Calculated properties

We ran DFT (LDA) on GaAlCO [P3m1] (+1.2% uniaxial strain along [0001]) and found that its calculated energy gap is 0.00 eV.
When La2YTi3O9 [P-3m1] is calculated with revPBE, the calculated energy gap is 0.00 eV.
In experiments on unstrained SiO2 (quartz, P3121), the band gap is 9.0 eV (approximate). We ran GW (G0W0@PBEsol) on low quartz (SiO2) (-1.5% biaxial strain in the (0001) plane) and found that its calculated energy gap is 8.66 eV.
We ran DFT (PBEsol) on InScO3 [P3m1] (-2.4% biaxial strain in the (11-20) plane) and found that its calculated energy gap is 2.24 eV.
When SnSi3O8 [P-4] (on the lattice of GeSi3O8) is calculated with PBE0, the calculated energy gap is 6.57 eV.
We ran HSE06@PBE on LaLuTa2O8 [C2] (-3.6% biaxial strain in the (100) plane) and found that its calculated energy gap is 5.84 eV.
Experimentally, VAs (Pnma) has a band gap of 0 eV (metallic, no gap). We ran DFT (PBE) on MnP-type VAs [Pnma] and found that its calculated energy gap is 0.00 eV.
We ran DFT (PBE) on Ba3ZrTi2O9 [Amm2] (-3% uniaxial strain along [100]) and found that its calculated energy gap is 2.54 eV.